Computed values

| Compound | Space group | Case | Theory | Remark | Highest-frequency Γ mode without LO–TO splitting [cm⁻¹] | lab value |
|---|---|---|---|---|---|---|
| cubic Cu6In2N | No. 225 | - | PBEsol | without LO-TO splitting | 389 | - |
| trigonal K2Mg2Si2O7 | No. 162 | under an applied pressure of 4.5 GPa | SevenNet-0+D3(BJ) (machine-learned potential) | without LO-TO splitting | 934 | - |
| tetragonal Ti4RhCu3 | No. 99 | - | r²SCAN | without LO-TO splitting | 302 | - |
| rhombohedral GaAl3BAs5 | No. 160 | - | SevenNet-l3i5 (machine-learned potential) | without LO-TO splitting | 581 | - |
| ZrSi2C3 | Imm2 | -1.5% uniaxial strain along [010] | r²SCAN | without LO-TO splitting | 798 | - |
| trigonal ordered ScCuGe0.5Sn0.5 | No. 156 | - | PBEsol | without LO-TO splitting | 271 | - |
| tetragonal TaP | No. 109 | uniaxial strain ∥ [001]: -1.2% | r²SCAN | without LO-TO splitting | 415 | unstrained TaP (I41md): highest zone-centre phonon = 411 cm⁻¹ (single crystal, Raman at room temperature) |
| hexagonal AgAlO2 | No. 194 | biaxial ε_∥ = +0.75%, (11-20) plane | GAM | without LO-TO splitting | 723 | unstrained AgAlO2 (3-layer polytype, R-3m): highest zone-centre phonon = 711 cm⁻¹ (powder, Raman) |
| monoclinic Li2HgSiS2Se2 | No. 5 | - | r²SCAN | without LO-TO splitting | 517 | - |
| InNbO4 | P2/c | - | CHGNet 0.3.0 (machine-learned potential) | without LO-TO splitting | 710 | highest zone-centre phonon = 817 cm⁻¹ (powder, Raman spectroscopy) |
| rhombohedral FrKBr2 | No. 166 | in the FrKCl2 lattice | PBEsol | without LO-TO splitting | 141 | - |
| trigonal WMo2Se2Te4 | No. 156 | (0001) biaxial strain, ε_∥ = +2%, ε_⊥ = 0 | rVV10 | without LO-TO splitting | 273 | - |
| tetragonal NbZn2Al3 | No. 123 | - | PBEsol | without LO-TO splitting | 290 | - |
| BiInSb2Te6 | Imm2 | - | PET-OMAD-S (machine-learned potential) | without LO-TO splitting | 141 | - |
| TlYTe2 | R3m | on the lattice of TlBiTe2 | PET-OMat-S (machine-learned potential) | without LO-TO splitting | 158 | - |
| orthorhombic Ag3Al | No. 65 | in the Zn3Al lattice | PBEsol | without LO-TO splitting | 285 | - |
| tetragonal CdGa2PbAs4 | No. 121 | - | LDA | without LO-TO splitting | 245 | - |
| ScGaAl2N4 | P4mm | at 4 GPa | r²SCAN | without LO-TO splitting | 787 | - |
| B19 TiPt | Pmma | - | PBEsol | without LO-TO splitting | 258 | - |
| rhombohedral CsAuF6 | No. 166 | biaxial ε_∥ = -1%, (0001) plane | HSE06 | without LO-TO splitting | 642 | unstrained CsAuF6 (R-3): highest zone-centre phonon = 640 cm⁻¹ (powder, infrared absorption) |
| tetragonal CaYPd2 | No. 123 | - | HSE06 | without LO-TO splitting | 203 | - |
| CsYCdCl6 | P312 | - | r²SCAN | without LO-TO splitting | 260 | - |
| tetragonal Ga2AlNAs2 | No. 119 | under an applied pressure of 10 GPa | PET-OMat-S (machine-learned potential) | without LO-TO splitting | 493 | - |
| half-Heusler TiPtGe | No. 216 | uniaxial strain ∥ [001]: +1% | WC | without LO-TO splitting | 241 | - |
| ε-Ni3N | - | (10-10) biaxial strain, ε_∥ = +2.4%, ε_⊥ = 0 | PBEsol | without LO-TO splitting | 608 | - |
| double perovskite NaLa2TaO6 | - | biaxial ε_∥ = -0.8%, (010) plane | PBEsol | without LO-TO splitting | 728 | - |
| Be3Hg2ZnS6 | P3m1 | - | HSE06 | without LO-TO splitting | 653 | - |
| CaAlNbIr2 | I-4m2 | - | PBEsol | without LO-TO splitting | 331 | - |
| cubic Co2MnIn | No. 225 | - | HSE06 | doubtful; without LO-TO splitting | 220 | - |
| Na2GaF5 | P4/mmm | - | PBEsol | without LO-TO splitting | 616 | - |
| orthorhombic Cu2SiSe3 | No. 44 | - | HSE06 | without LO-TO splitting | 453 | - |
| CoSn2 | I4/mcm | +3% uniaxial strain along [110], other dimensions held | PBEsol | without LO-TO splitting | 218 | - |